DFT results

Task: estimate the DFT (PBE) result for CuBiTe2 (space group R3m) (at 4 GPa).
Answer: calculated electronic band gap 0.00 eV

Task: estimate the DFT (PBE) result for K2Sn2AsSb (space group #156) (uniaxial strain ε = +1% along [1-100]).
Answer: unit-cell parameter a 4.361 angstrom, lattice parameter c 13.01 angstrom, ρ_calc 3.995 g/cc, average nearest-neighbor distance ⟨d_NN⟩ 3.061 angstrom, minimum first-shell distance around Sn 2.812 angstrom and distance from tin to the furthest atom in its first coordination sphere 2.915 angstrom

Task: estimate the RPBE result for Li3Ag3PAs (space group #156).
Answer: DOS near E_F (about ±0.2 eV) 0.035 states/eV per atom

Q: What does BLYP give for GeSiO4 (space group #9) (+2% equibiaxial strain in (100))?
A: The volume is 16.0 Å^3/atom.

Task: estimate the PET-OMAD-S (machine-learned potential) result for AlSc2GaN4 (space group C2/m).
Answer: compression modulus 226 GPa

Q: What does PET-MAD-S 1.6 (machine-learned potential) give for LaScF6 (space group #164)?
A: The volume is 14.9 Å^3/atom.

Task: estimate the PBE+D3(BJ) result for Zn2PCl (space group #156) (+0.75% equibiaxial strain in (0001)).
Answer: unit-cell parameter a 3.980 angstrom, lattice parameter c 6.483 angstrom, ρ_calc 3.682 g/cc, average nearest-neighbor distance ⟨d_NN⟩ 2.342 angstrom, minimum first-shell distance around P 2.251 angstrom and distance from phosphorus to the furthest atom in its first coordination sphere 2.305 angstrom

Task: estimate the r2SCAN+rVV10 result for VSSe (space group #187) (-1% equibiaxial strain in (0001)).
Answer: DOS near E_F (about ±0.2 eV) 0.249 states/eV per atom, near-E_F spin polarization -20.41 % and largest atomic spin magnetic moment 1.009 μ_B

Q: What does DFT (PBEsol) give for Ac2ZnPb (space group #225)?
A: The DOS near E_F (about ±0.2 eV) is 0.957 states/eV per atom, the Fermi velocity averaged over the Fermi surface is 3.551 10⁵ m/s, the modulus of rigidity (Hill average) is 15.65 GPa, the VRH Young's modulus is 42.24 GPa, the C11 is 58.79 GPa and the C12 is 40.71 GPa.

Q: What does DFT (PBE) give for NaCrP2S7 (space group #5)?
A: The net spin moment is 0.27 Bohr magnetons per atom.

Q: What does DFT-LDA give for CoNiCu2 (space group #156) (-3% equibiaxial strain in (0001))?
A: The net spin moment is 0.54 Bohr magnetons per atom.

Q: What does rSCAN give for Sr2PH (space group #156) (remark: doubtful)?
A: The hole effective mass m_h* harmonically averaged over directions is 4.498 m0.

Q: What does DFT (PBE) give for In4P3Sb (space group Amm2)?
A: The volume is 28.8 Å^3/atom.

Task: estimate the rigid-ion Morse (force field) result for low clinoenstatite MgSiO3 (uniaxial strain ε = +1.2% along [100]).
Answer: elastic strain energy 0.811 meV atom⁻¹ and σ (uniaxial, tension positive) 2.051 GPa

Task: estimate the r2SCAN meta-GGA result for ScCu2InO4 (space group #164) (+1.5% equibiaxial strain in (0001)).
Answer: unit-cell parameter a 3.315 angstrom, lattice parameter c 11.40 angstrom, ρ_calc 5.368 g/cc, average nearest-neighbor distance ⟨d_NN⟩ 1.912 angstrom, minimum first-shell distance around Cu 1.821 angstrom and distance from copper to the furthest atom in its first coordination sphere 1.838 angstrom

Task: estimate the r2SCAN meta-GGA result for LiSrVF6 (space group #163).
Answer: net spin moment 0.22 Bohr magnetons per atom

Task: estimate the DFT (PBE) result for Pd2In (space group P63/mmc) (at 6 GPa).
Answer: unit-cell parameter a 4.529 angstrom, lattice parameter c 5.580 angstrom, ρ_calc 10.98 g/cc, average nearest-neighbor distance ⟨d_NN⟩ 2.673 angstrom and average nearest-neighbor distance at the 11-coordinate In site 2.837 angstrom

Task: estimate the DFT (PBEsol) result for La2Se2HI (space group #25) (+2% equibiaxial strain in (100)).
Answer: volume 27.3 Å^3/atom

Q: What does WC give for Ga3AlN4 (space group #156) (+1% equibiaxial strain in (10-10))?
A: The hole effective mass m_h* harmonically averaged over directions is 0.499 m0.

Q: What does DFT (PBEsol) give for Cd2ZnS3 (space group C2)?
A: The hole effective mass m_h* harmonically averaged over directions is 0.312 m0.

Q: What does DFT (PBEsol) give for Hf2ZrSnO8 (space group #25)?
A: The calculated electronic band gap is 2.55 eV.

Q: What does DFT (PBE) give for B1 KH (remark: without LO-TO splitting)?
A: The ω_max(Γ) is 436 1/cm.

Task: estimate the DFT (PBEsol) result for Ge9C (space group Cm) (-1.5% biaxial strain in the (010) plane).
Answer: unit-cell parameter a 12.58 angstrom, length of lattice vector b 3.897 angstrom, lattice parameter c 9.330 angstrom, ρ_calc 5.548 g/cc, average nearest-neighbor distance ⟨d_NN⟩ 2.264 angstrom and minimum first-shell distance around C 1.993 angstrom

Task: estimate the DFT (PBEsol) result for SrRuO3 (space group #140).
Answer: DOS near E_F (about ±0.2 eV) 0.512 states/eV per atom, near-E_F spin polarization -23.15 % and largest atomic spin magnetic moment 1.208 μ_B
In the lab, SrRuO3 (Pnma) shows an ordered moment of 1.4 μB (for Ru, at a low temperature, by neutron diffraction, on a powder).